LaSc3 in Cmmm; PBEsol; resistivity at 300 K 75.0 μΩ cm
Ti4RhPd in P4/mmm, -1% biaxial strain in the (001) plane; HSE06; density of states within about 0.2 eV of the Fermi level 0.421 states/eV per atom; energy relative to the unstrained cell 1.458 meV/atom; mean in-plane stress, positive in tension -1.643 GPa
NiO4W in P-1; r²SCAN (remark: not the ground state); volume 10.6 Å³/atom [lab value: NiO4W (P2/c): volume = 10.65 Å³/atom (diffraction)]
AgGaMgTe3 in Cm; PET-OMat-S (machine-learned potential); bulk modulus 37 GPa
Zn2La2CuAgP4 in Cm; PBEsol; volume 19.4 Å³/atom
CdNa2Se4Si in I-4; rev-vdW-DF2; computed band gap 1.73 eV
BiLuO6Ra2 in Fm-3m; r²SCAN (remark: without LO-TO splitting); highest zone-center phonon 669 cm-1
Al3Ru2Ti in P4/mmm; PET-OMat-S (machine-learned potential); elastic constant C44 98.24 GPa; Poisson's ratio (Hill average) 0.274; longitudinal speed of sound in a polycrystal 6.241 km/s; transverse speed of sound in a polycrystal 3.480 km/s; elastic Debye temperature 472.4 K